Computed values

RbBe2F5 (space group C2) by HSE06 → unit-cell parameter a 8.200 angstrom, unit cell dimension b 4.605 angstrom, lattice parameter c 6.349 angstrom
Zn3Al (space group I4/mmm), In(Al) defect, 1 in 8 by r2SCAN → unit-cell parameter a 3.929 angstrom, lattice parameter c 7.857 angstrom, average bond length at the dopant site (12 nearest neighbors) 2.853 angstrom, relative change in volume per atom 1.883 %
Ba3Sc4O9 (space group R-3m) by HSE06 → unit-cell parameter a 5.779 angstrom, lattice parameter c 23.80 angstrom
Mg2VO4 (space group Fd-3m) by PBEsol → unit-cell parameter a 8.327 angstrom; vs experiment: a = 8.389 Å (spinel, slowly cooled)
Li2NiIn (space group F-43m) by r2SCAN → unit-cell parameter a 6.156 angstrom, D_calc 5.337 g/cm^3, mean NN distance 2.665 angstrom, closest atom–atom distance 2.665 angstrom
Y2Pd4ZnSi3 (space group P-4m2) by r2SCAN → unit-cell parameter a 4.158 angstrom, lattice parameter c 10.01 angstrom
HgZnSe2 (space group P-4m2), Cl(Se) defect, 1 in 16 by r2SCAN → unit-cell parameter a 4.169 angstrom, lattice parameter c 6.065 angstrom, average bond length at the dopant site (4 nearest neighbors) 2.823 angstrom, relative change in volume per atom 1.705 %
orthorhombic perovskite CaTiO3 by PBEsol → unit-cell parameter a 5.437 angstrom, unit cell dimension b 7.592 angstrom, lattice parameter c 5.336 angstrom; vs experiment: a = 5.38, b = 5.443, c = 7.641 Å (orthorhombic GdFeO3-type perovskite, single crystal, 300 K, Pbnm setting, single-crystal X-ray diffraction, on the paper's own axes)
K2NaIrH6 (space group Fm-3m), Ti(Ir) defect, 1 in 4 by r2SCAN → unit-cell parameter a 8.102 angstrom, average bond length at the dopant site (6 nearest neighbors) 1.867 angstrom, relative change in volume per atom 3.102 %
CaPtIn5 (space group P4/mmm), Cd substituting for In (11-fold site), 1 in 20 by r2SCAN → unit-cell parameter a 4.698 angstrom, lattice parameter c 7.507 angstrom, average bond length at the dopant site (11 nearest neighbors) 3.157 angstrom, relative change in volume per atom -0.338 %
MgNi4O8 (space group R-3m), S substituting for O (3-fold site), 1 in 16 by r2SCAN (remark: not the ground state) → unit-cell parameter a 5.718 angstrom, lattice parameter c 14.48 angstrom, average bond length at the dopant site (3 nearest neighbors) 2.179 angstrom, relative change in volume per atom 1.781 %
rock-salt YS, Se(S) defect, 6.25% Se by r2SCAN → unit-cell parameter a 5.541 angstrom, average bond length at the dopant site (6 nearest neighbors) 2.860 angstrom, relative change in volume per atom 0.939 %
Pt6Ga8Ge (space group R-3), Fe substituting for Pt, 1 in 12 by r2SCAN → unit-cell parameter a 7.280 angstrom, lattice parameter c 15.86 angstrom, average bond length at the dopant site (11 nearest neighbors) 2.624 angstrom, relative change in volume per atom -1.804 %
Hf2ZrTi2S10 (space group P3m1), In substituting for Ti (site 1 of 2), 1 in 6 by r²SCAN+rVV10 → unit-cell parameter a 3.586 angstrom, lattice parameter c 28.77 angstrom, average bond length at the dopant site (6 nearest neighbors) 2.616 angstrom, relative change in volume per atom 0.436 %
CsRbAg2ZrTe4 (space group P2), P(Te) defect (site 1 of 2), 1 in 16 by HSE06 → unit-cell parameter a 6.612 angstrom, unit cell dimension b 6.589 angstrom, lattice parameter c 8.226 angstrom, average bond length at the dopant site (3 nearest neighbors) 2.516 angstrom, relative change in volume per atom -1.161 %
K2Ca2SbBi (space group P4mm) by r2SCAN → unit-cell parameter a 5.361 angstrom, lattice parameter c 8.343 angstrom
Ca3Cu2Mn2Sb4 (space group P-3m1) by PBEsol → unit-cell parameter a 4.380 angstrom, lattice parameter c 15.45 angstrom
SrPtCu4 (space group P-6m2), Ni(Cu) defect (6-fold site), 1 in 24 by r2SCAN → unit-cell parameter a 5.240 angstrom, lattice parameter c 4.083 angstrom, average bond length at the dopant site (6 nearest neighbors) 2.497 angstrom, relative change in volume per atom -0.348 %
NiAs-type CoSb (space group P63/mmc), Ga substituting for Sb, 1 in 16 by r2SCAN → unit-cell parameter a 3.832 angstrom, lattice parameter c 5.146 angstrom, average bond length at the dopant site (6 nearest neighbors) 2.532 angstrom, relative change in volume per atom -1.006 %
Ta5Mo4 (space group P-3m1), Hf(Ta) defect (site 3 of 3), 1 in 20 by r2SCAN → unit-cell parameter a 4.575 angstrom, lattice parameter c 8.382 angstrom, average bond length at the dopant site (14 nearest neighbors) 3.011 angstrom, relative change in volume per atom 0.523 %
half-Heusler ZrNiGe (space group F-43m), P substituting for Ge, 1 in 8 by r2SCAN → unit-cell parameter a 5.839 angstrom, average bond length at the dopant site (4 nearest neighbors) 2.487 angstrom, relative change in volume per atom -0.907 %
Y4S3O4 (space group Amm2) by r2SCAN → unit-cell parameter a 8.156 angstrom, unit cell dimension b 3.775 angstrom, lattice parameter c 12.07 angstrom, D_calc 4.607 g/cm^3, mean NN distance 2.274 angstrom, Y–neighbour distance averaged over the 4 closest atoms 2.246 angstrom
Zn2GaNO2 (space group Cmc2_1) by r2SCAN → unit-cell parameter a 9.606 angstrom, unit cell dimension b 5.590 angstrom, lattice parameter c 5.230 angstrom
chalcopyrite-type ZnSnP2, Si(P) defect, 1 in 16 by r2SCAN → unit-cell parameter a 5.638 angstrom, lattice parameter c 11.41 angstrom, average bond length at the dopant site (4 nearest neighbors) 2.483 angstrom, relative change in volume per atom 0.329 %